DFT results

| Crystal | Symmetry | System | Method | Remark | Result | expt. |
|---|---|---|---|---|---|---|
| Ag4CuNiGe2 | Pmm2 | - | DFT (PBE) | - | density of states within about 0.2 eV of the Fermi level 0.355 states/eV per atom | - |
| MnVO₃ | R3̄ | on the lattice of MnNiO3 | DFT (PBEsol) | - | density of states within about 0.2 eV of the Fermi level 0.502 states/eV per atom; spin polarisation near the Fermi level -6.41 %; largest spin moment on one atom 3.604 μB | - |
| hcp Li | P6₃/mmc | -2% uniaxial strain along [11-20] | optB88-vdW | - | density of states within about 0.2 eV of the Fermi level 0.484 states/eV per atom; mean Fermi velocity 7.676 10⁵ m/s; energy relative to the unstrained cell 0.148 meV/atom; uniaxial stress, positive in tension -0.280 GPa | - |
| SrAg₂Ga | R3̄m | on the lattice of SrCu2Ga | DFT (PBEsol) | - | density of states within about 0.2 eV of the Fermi level 0.459 states/eV per atom; mean Fermi velocity 7.333 10⁵ m/s | - |
| TaNb2Se6 | C2/m | +3% biaxial strain in the (001) plane, other dimensions held | DFT (PBEsol) | - | density of states within about 0.2 eV of the Fermi level 0.515 states/eV per atom | - |
| rutile PdO₂ | - | - | DFT-LDA | - | density of states within about 0.2 eV of the Fermi level 0.832 states/eV per atom | - |
| CuSe | P4/nmm | +0.8% uniaxial strain along [110] | r2SCAN+rVV10 | - | density of states within about 0.2 eV of the Fermi level 0.688 states/eV per atom; mean Fermi velocity 4.599 10⁵ m/s; energy relative to the unstrained cell 0.167 meV/atom; uniaxial stress, positive in tension 0.481 GPa | - |
| NaCuAlS₃ | Imm2 | - | PBE+D4 | - | density of states within about 0.2 eV of the Fermi level 0.326 states/eV per atom | - |
| TaMo₂B₆ | P6/mmm | +4.5% shear strain between [11-20] and [1-100] | DFT (PBEsol) | - | density of states within about 0.2 eV of the Fermi level 0.472 states/eV per atom; shear stress 9.894 GPa | - |
| W2PtNi | Pmmm | +0.5% biaxial strain in the (001) plane | DFT (PBEsol) | - | density of states within about 0.2 eV of the Fermi level 0.795 states/eV per atom; mean Fermi velocity 3.569 10⁵ m/s; energy relative to the unstrained cell 1.374 meV/atom; mean in-plane stress, positive in tension 3.142 GPa | - |
| Pt2Pd2GeSi3 | Pm | on the lattice of Pt2Ni2GeSi3 | DFT (PBEsol) | - | density of states within about 0.2 eV of the Fermi level 0.249 states/eV per atom | - |
| BaMn₂As₂ | I4/mmm | - | DFT (PBE) | not the ground state | density of states within about 0.2 eV of the Fermi level 0.706 states/eV per atom; spin polarisation near the Fermi level -15.64 %; largest spin moment on one atom 1.843 μB | BaMn2As2 (tetragonal ThCr2Si2-type, I4/mmm): ordered moment = 3.88 μB (for Mn, 10 K, neutron powder diffraction) |
| TiCo₂Be | Fm3̄m | - | DFT (PBE) | doubtful | density of states within about 0.2 eV of the Fermi level 0.156 states/eV per atom | - |
| Ru | Fm3̄m | - | r2SCAN+rVV10 | - | density of states within about 0.2 eV of the Fermi level 1.029 states/eV per atom; mean Fermi velocity 7.118 10⁵ m/s; shear modulus (Hill average) 196.2 GPa; Young's modulus (Hill average) 493.9 GPa; elastic constant C11 511.3 GPa; elastic constant C12 256.1 GPa | Ru (P63/mmc): Young's modulus = 413.7 GPa (annealed); Ru (hcp, P63/mmc): shear modulus = 173 GPa (298 K, annealed) |
| CrPAs | C2/m | +4.5% shear strain between [010] and [001] | DFT (PBEsol) | - | density of states within about 0.2 eV of the Fermi level 0.252 states/eV per atom; energy relative to the unstrained cell 7.562 meV/atom; shear stress 3.966 GPa | - |
| Ta₂ZnSi | Pmmm | on the lattice of Ta2ZnGe | SCAN | - | density of states within about 0.2 eV of the Fermi level 0.423 states/eV per atom | - |
| Cu2CoAl | P3m1 | on the lattice of Ir2CoAl | DFT (PBE) | - | density of states within about 0.2 eV of the Fermi level 0.737 states/eV per atom; mean Fermi velocity 3.197 10⁵ m/s; spin polarisation near the Fermi level -41.57 % | - |
| BiSb | P4/mmm | started as P4/mmm | r2SCAN+SOC | - | density of states within about 0.2 eV of the Fermi level 0.537 states/eV per atom | - |
| HfSi3C2Ge2 | P3m1 | at 12 GPa | SCAN | - | density of states within about 0.2 eV of the Fermi level 0.237 states/eV per atom | - |
| Co3Ag | Pmmm | - | DFT (PBE) | - | density of states within about 0.2 eV of the Fermi level 1.089 states/eV per atom; mean Fermi velocity 2.778 10⁵ m/s; spin polarisation near the Fermi level -71.50 %; largest spin moment on one atom 1.708 μB | - |
| SnWS2Se2 | P2/m | - | MS2 | - | density of states within about 0.2 eV of the Fermi level 0.388 states/eV per atom | - |
| Cr3Se4 | - | sheet, +1% uniaxial strain along a shortest lattice vector | DFT (PBEsol) | - | density of states within about 0.2 eV of the Fermi level 0.454 states/eV per atom; spin polarisation near the Fermi level 94.51 %; largest spin moment on one atom 3.284 μB; energy relative to the unstrained cell 0.490 meV/atom; uniaxial stress, positive in tension 1.054 N/m | - |
| PtTe | R-3m | -3.6% biaxial strain in the (10-10) plane | optB88-vdW | - | density of states within about 0.2 eV of the Fermi level 0.524 states/eV per atom; mean Fermi velocity 7.384 10⁵ m/s; energy relative to the unstrained cell 17.48 meV/atom; mean in-plane stress, positive in tension -3.227 GPa | - |
| SnPt₂Se₆ | P3̄m1 | +2% uniaxial strain along [0001] | rev-vdW-DF2 | - | density of states within about 0.2 eV of the Fermi level 0.156 states/eV per atom | - |